First-principles data

crystal; space group; case; functional; remark; electron affinity (EA) [eV]; experiment
gamma-GaSe; -; 2D form, 3 layers; WC; doubtful; 4.04; GaSe (phase not stated): electron affinity = 3.35 eV
ordered Hf₀.₅Ti₀.₅O₂; P2₁/m; (010)-oriented surface, 3.6 Å film; GGA-PBEsol; -; 4.06; -
YKF₄; R-3m; (11-20)-oriented surface, 4.0 Å film; GGA-PBEsol; -; 1.20; -
zinc blende GaSb; -; (110)-oriented surface, 4.3 Å film; HSE; -; 3.58; electron affinity = 4.06 eV (single crystal, (110) face, photoelectric threshold minus gap)
ordered Ga₀.₄In₀.₆As; R3m; (11-20)-oriented surface, 8.4 Å film; HSE06+D4; -; 3.71; -
Bi₂O₂Se; I4/mmm; (101)-oriented surface, 3.7 Å film; GGA-PBE; -; 3.15; -
α-GeS; -; 2D form, 1 layer; GGA-PBEsol; -; 3.43; GeS (Pnma): electron affinity = 4.11 eV (photoemission ionisation energy minus band gap)
ordered ZnS₀.₅Se₀.₅; Cm; (010)-oriented surface, 9.7 Å film; PBE0@PBE; -; 2.92; -
NiBr₂; R-3m; 2D form, 3 layers; DFT-LDA; -; 5.58; -
LuLaO₃; P3m1; (11-20)-oriented surface, 7.5 Å film; GGA-PBE; -; 1.38; -
θ-Al2O3; C2/m; (100) surface, 11.6 Å film; HSE06+D3(BJ); -; 2.24; Al2O3 (amorphous): electron affinity = 3 eV
Sr2TiSnO6; I4/m; (100) surface, 11.3 Å film; GGA-PBE; -; 3.50; -
AlAgCl₄; C2/m; 2D form, 4 layers; DFT-LDA; -; 3.98; -
ordered Mg₀.₅Zn₀.₅S₀.₂₅Te₀.₇₅; Cm; (010)-oriented surface, 8.5 Å film; GGA-PBE; -; 3.34; -
In3P2Sb; I-4m2; (100) surface, 8.8 Å film; GGA-PBE; -; 4.09; -
BiSbTe₃; R3m; 2D form, 1 layer; DFT-LDA; -; 4.57; -
beta-Sn₃N₄; -; (0001)-oriented surface, 8.6 Å film; GGA-PBEsol; -; 5.74; -
HfSiO₄; Cmmm; (010)-oriented surface, 6.6 Å film; r²SCAN; -; 4.91; -
ordered Zr₀.₅Ti₀.₅O₂; -; (001)-oriented film, about 8 Å thick ({001} on the underlying tetragonal axes), with S for the outermost O; TPSS; -; 5.35; -
Sn₂GeSe₆; C2/m; 2D form, 1 layer; PBE+D3(BJ); -; 5.41; -
Sc4InN5; Immm; (010) surface, 9.0 Å film; r²SCAN; -; 2.87; -
In₃ScTe₄; I-42m; (100)-oriented surface, 4.1 Å film; DFT-LDA; -; 4.56; -
InAs; -; (10-10) film, about 8 Å thick, with N for the outermost As; GGA-PBE; -; 4.58; -
rutile SnO2; P42/mnm; (100) surface, 9.5 Å film; GGA-PBEsol; -; 6.51; SnO2 (P42/mnm): electron affinity = 4.8 eV
ordered GaSe₀.₅S₀.₅; -; 2D form; RPBE; doubtful; 3.90; -
ZrTe₅; Cmcm; 2D form, 2 layers; PBE+D3(BJ); doubtful: the k-points may have missed a band edge, or a crossing of bands; 4.37; -
GeO₂; -; (101)-oriented film, about 7 Å thick; GGA-PBEsol; -; 6.32; -
Pb2SeTe; R-3m; (11-20) surface, 8.9 Å film; HSE; -; 3.61; -
TiSiO₄; Cmmm; (100)-oriented surface, 12.6 Å film; GGA-PBE; -; 6.16; -
CdSiAs2; -; (11-20) film, about 8 Å thick (on the ordered crystal's own axes), with Bi for the outermost As; PBE+D3(BJ); -; 4.16; -
TiSiC₂; P3m1; (11-20)-oriented surface, 6.5 Å film; HSEsol; -; 3.07; -
GaCuSSe; Cc; (010)-oriented surface, 7.7 Å film; GGA-PBEsol; -; 3.97; -